Calculated properties

DFT (LDA) run on In2AlSb3 (P3m1) finished: lattice constant a = 4.469 Å, lattice constant c = 10.91 Å, density = 5.472 g/cm³, mean distance to the nearest neighbour = 2.705 Å, shortest distance from In to its first shell of neighbours = 2.757 Å, longest distance from In to its first shell of neighbours = 2.785 Å
DFT (PBE) run on MgZn5O6 (Cm), uniaxially strained by +3.6% along [001] finished: lattice constant a = 11.87 Å, lattice constant b = 3.257 Å, lattice constant c = 8.041 Å, density = 4.956 g/cm³, mean distance to the nearest neighbour = 2.003 Å, shortest distance from O to its first shell of neighbours = 1.987 Å
DFT (PBEsol) run on BaCaFe2O6 (P4/mmm), no spin finished: lattice constant a = 3.849 Å, density = 5.947 g/cm³, mean distance to the nearest neighbour = 2.016 Å
DFT (PBE) run on alpha-Si3N4, uniaxially strained by -2.4% along [11-20] finished: lattice constant a = 7.803 Å, lattice constant c = 5.688 Å, density = 3.156 g/cm³, mean distance to the nearest neighbour = 1.733 Å, shortest distance from Si to its first shell of neighbours = 1.726 Å, longest distance from Si to its first shell of neighbours = 1.760 Å [observed: unstrained Si3N4 (α, P31c): a = 7.748, c = 5.617 Å (polycrystal, X-ray diffraction), density = 3.18 g/cm³ (x-ray diffraction)]
DFT (PBE) run on Ba3SnTi2O9 (P4/mmm) finished: lattice constant a = 4.078 Å, lattice constant c = 12.19 Å, density = 6.311 g/cm³, mean distance to the nearest neighbour = 2.178 Å, shortest distance from Ba to its first shell of neighbours = 2.845 Å, longest distance from Ba to its first shell of neighbours = 2.943 Å
DFT (r2SCAN) run on SrAl2HfO6 (R32), under an applied pressure of 8 GPa finished: lattice constant a = 5.194 Å, lattice constant c = 12.56 Å, density = 7.066 g/cm³, mean distance to the nearest neighbour = 1.931 Å, shortest distance from Al to its first shell of neighbours = 1.831 Å, longest distance from Al to its first shell of neighbours = 1.927 Å
PBE+D3(BJ) run on WMoTe4 (P21/m), uniaxially strained by +3.6% along [100] finished: lattice constant a = 6.524 Å, lattice constant b = 3.432 Å, lattice constant c = 13.22 Å, density = 8.905 g/cm³, mean distance to the nearest neighbour = 2.729 Å, shortest distance from Te to its first shell of neighbours = 2.691 Å
DFT (PBE) run on ScInGa2O6 (R3), +2.4% biaxial strain in the (0001) plane finished: lattice constant a = 5.403 Å, lattice constant c = 13.83 Å, density = 5.629 g/cm³, mean distance to the nearest neighbour = 2.056 Å, shortest distance from In to its first shell of neighbours = 2.139 Å, longest distance from In to its first shell of neighbours = 2.333 Å
DFT (PBE) run on Fe2Co2N (P4/mmm), ε_biax = -2.4% in the (001) plane finished: lattice constant a = 3.693 Å, lattice constant c = 3.742 Å, density = 7.924 g/cm³, mean distance to the nearest neighbour = 2.004 Å, shortest distance from Co to its first shell of neighbours = 1.871 Å, longest distance from Co to its first shell of neighbours = 2.629 Å
PBE+D3(BJ) run on W3MoS8 (P-6m2), ε_biax = -1.2% in the (0001) plane finished: lattice constant a = 3.114 Å, lattice constant c = 24.33 Å, density = 7.345 g/cm³, mean distance to the nearest neighbour = 2.398 Å, shortest distance from Mo to its first shell of neighbours = 2.392 Å, longest distance from Mo to its first shell of neighbours = 2.392 Å
DFT (PBE) run on SnCO4 (P4/nbm) finished: lattice constant a = 5.099 Å, lattice constant c = 4.025 Å, density = 6.178 g/cm³, mean distance to the nearest neighbour = 1.556 Å
DFT (PBEsol) run on Ag2PbHfO4 (P-3m1) finished: lattice constant a = 3.438 Å, lattice constant c = 12.49 Å, density = 8.641 g/cm³, mean distance to the nearest neighbour = 2.094 Å
DFT (PBEsol) run on ScNbO4 (P-4m2), at 3 GPa finished: lattice constant a = 3.467 Å, lattice constant c = 5.112 Å, density = 5.454 g/cm³, mean distance to the nearest neighbour = 2.001 Å, shortest distance from Nb to its first shell of neighbours = 1.966 Å, longest distance from Nb to its first shell of neighbours = 1.966 Å
DFT (PBEsol) run on LuF3 (P-3m1) finished: lattice constant a = 3.868 Å, lattice constant c = 4.270 Å, density = 6.963 g/cm³, mean distance to the nearest neighbour = 2.208 Å, shortest distance from Lu to its first shell of neighbours = 2.135 Å, longest distance from Lu to its first shell of neighbours = 2.280 Å [observed: LuF3 (orthorhombic, Pnma): density = 8.3 g/cm³ (298 K)]
DFT (r2SCAN) run on PbCdS2 (P3m1) finished: lattice constant a = 4.197 Å, lattice constant c = 7.853 Å, density = 5.319 g/cm³, mean distance to the nearest neighbour = 2.617 Å
DFT (PBEsol) run on T′-La2CuO4 (I4/mmm) finished: lattice constant a = 3.963 Å, lattice constant c = 12.51 Å, density = 6.852 g/cm³, mean distance to the nearest neighbour = 2.195 Å, shortest distance from La to its first shell of neighbours = 2.355 Å, longest distance from La to its first shell of neighbours = 2.355 Å [observed: a = 3.79, c = 13.19 Å (K2NiF4 type, oxygen excess delta, non-superconducting); La2CuO4 (Cmce): density = 7.03 g/cm³ (single crystal, annealed in N2)]
DFT (PBEsol) run on Ba2ZrTiO6 (Amm2), ε_biax = +3% in the (001) plane finished: lattice constant a = 8.304 Å, lattice constant b = 6.007 Å, lattice constant c = 5.760 Å, density = 5.892 g/cm³, mean distance to the nearest neighbour = 2.126 Å, shortest distance from Ba to its first shell of neighbours = 2.771 Å
DFT (PBEsol) run on Zn2Al2O5 (P63/mmc), under an applied pressure of 8 GPa finished: lattice constant a = 3.045 Å, lattice constant c = 22.04 Å, density = 4.969 g/cm³, mean distance to the nearest neighbour = 1.889 Å, shortest distance from O to its first shell of neighbours = 1.758 Å, longest distance from O to its first shell of neighbours = 1.978 Å
DFT (PBEsol) run on SnSi4Ge5 (R3m) finished: lattice constant a = 3.990 Å, lattice constant c = 49.09 Å, density = 4.373 g/cm³, mean distance to the nearest neighbour = 2.414 Å, shortest distance from Si to its first shell of neighbours = 2.378 Å, longest distance from Si to its first shell of neighbours = 2.429 Å
DFT (r2SCAN) run on sillimanite (Al2SiO5) (Pnma), +1.6% biaxial strain in the (100) plane finished: lattice constant a = 7.547 Å, lattice constant b = 5.860 Å, lattice constant c = 7.617 Å, density = 3.195 g/cm³, mean distance to the nearest neighbour = 1.685 Å, shortest distance from Al to its first shell of neighbours = 1.715 Å [observed: Al2SiO5 (Pnma): a = 7.673, b = 5.768, c = 7.484 Å (diffraction, on the paper's own axes); unstrained Al2SiO5 (sillimanite, Pnma): density = 3.2 g/cm³ (specific gravity)]
DFT (PBEsol) run on Ca2TiGeN4 (I-4), -1% biaxial strain in the (001) plane finished: lattice constant a = 5.320 Å, lattice constant c = 7.766 Å, density = 3.879 g/cm³, mean distance to the nearest neighbour = 2.006 Å, shortest distance from Ti to its first shell of neighbours = 1.913 Å, longest distance from Ti to its first shell of neighbours = 1.913 Å
DFT (PBEsol) run on LiAgSe (P4/nmm), ε_biax = -2% in the (001) plane finished: lattice constant a = 3.903 Å
DFT (PBEsol) run on PbHfO2S (P4/mmm) finished: lattice constant a = 4.095 Å, lattice constant c = 5.119 Å, density = 8.703 g/cm³, mean distance to the nearest neighbour = 2.319 Å, shortest distance from O to its first shell of neighbours = 2.047 Å, longest distance from O to its first shell of neighbours = 2.047 Å
DFT (PBEsol) run on Zr2Ti3N5 (R-3m), under an applied pressure of 6 GPa finished: lattice constant a = 3.059 Å, lattice constant c = 37.40 Å, density = 6.509 g/cm³, mean distance to the nearest neighbour = 2.141 Å, shortest distance from Ti to its first shell of neighbours = 2.118 Å, longest distance from Ti to its first shell of neighbours = 2.120 Å
DFT (PBEsol) run on C14 ZrMn2 (P63/mmc), -0.75% uniaxial strain along [11-20] finished: lattice constant a = 4.865 Å, lattice constant c = 8.109 Å, density = 8.085 g/cm³, mean distance to the nearest neighbour = 2.546 Å, shortest distance from Mn to its first shell of neighbours = 2.368 Å, longest distance from Mn to its first shell of neighbours = 2.484 Å [observed: unstrained ZrMn2 (MgZn2 type (C14), P63/mmc): a = 5.03, c = 8.22 Å]
DFT (PBEsol) run on NaBiS2 (I41/amd), ε_biax = -2% in the (001) plane finished: lattice constant a = 5.509 Å, lattice constant c = 11.72 Å, density = 5.527 g/cm³, mean distance to the nearest neighbour = 2.758 Å, shortest distance from Bi to its first shell of neighbours = 2.758 Å, longest distance from Bi to its first shell of neighbours = 2.801 Å
DFT (PBEsol) run on DyNbS4 (I-4m2), at 3 GPa finished: lattice constant a = 4.977 Å, lattice constant c = 10.60 Å, density = 4.851 g/cm³, mean distance to the nearest neighbour = 2.441 Å
PBE+U run on Ba2MnGe2O8 (P4bm) finished: lattice constant a = 8.741 Å, lattice constant c = 5.469 Å
DFT (PBE) run on Ti8Mn2NiCu (P4/mmm) finished: lattice constant a = 3.007 Å, lattice constant c = 19.59 Å
PBE+U run on Tl3BiV2O8 (P-3m1) finished: lattice constant a = 5.934 Å, lattice constant c = 8.073 Å
DFT (LDA) run on SnSiGe2 (P3m1), ε_biax = +3% in the (0001) plane finished: lattice constant a = 4.186 Å, lattice constant c = 6.682 Å, density = 4.782 g/cm³, mean distance to the nearest neighbour = 2.505 Å, shortest distance from Si to its first shell of neighbours = 2.516 Å, longest distance from Si to its first shell of neighbours = 2.591 Å
PBE+D3(BJ) run on ZrTiSn2S8 (P2/m), ε_biax = +0.8% in the (001) plane finished: lattice constant a = 6.379 Å, lattice constant b = 3.613 Å, lattice constant c = 11.22 Å, density = 4.064 g/cm³, mean distance to the nearest neighbour = 2.518 Å, shortest distance from S to its first shell of neighbours = 2.461 Å